Simulation summary

Within MS-PBEl, monoclinic Ba3Ag4Sn2 in C2/m is found to have an electronic DOS in a window of about ±0.2 eV centered on the Fermi energy of 0.603 states/eV per atom.
The (10-11) surface of Nb3W4 in R-3m (7.7 Å film) was studied in r2SCAN, where its electronic DOS in a window of about ±0.2 eV centered on the Fermi energy equals 0.834 states/eV per atom.
orthorhombic TiTa2Ge6 in C222 was studied in PBEsol, where its electronic DOS in a window of about ±0.2 eV centered on the Fermi energy equals 0.290 states/eV per atom, its Voigt–Reuss–Hill shear modulus equals 115.6 GPa, its Young's modulus (Voigt–Reuss–Hill average) equals 277.8 GPa, its ν_VRH equals 0.201, its aggregate compressional wave velocity VP equals 5.568 km/s and its speed of sound (shear waves, polycrystal) equals 3.406 km/s.
When Fe3Ge (P63/mmc) is measured, the ordered moment is 2 μB (hexagonal kagome, Mn3Sn type, for Fe). Within optPBE-vdW, epsilon-Fe3Ge is found to have an electronic DOS in a window of about ±0.2 eV centered on the Fermi energy of 0.705 states/eV per atom, a spin polarisation near the Fermi level of -26.97 % and a maximum site-projected spin moment of 2.081 μB.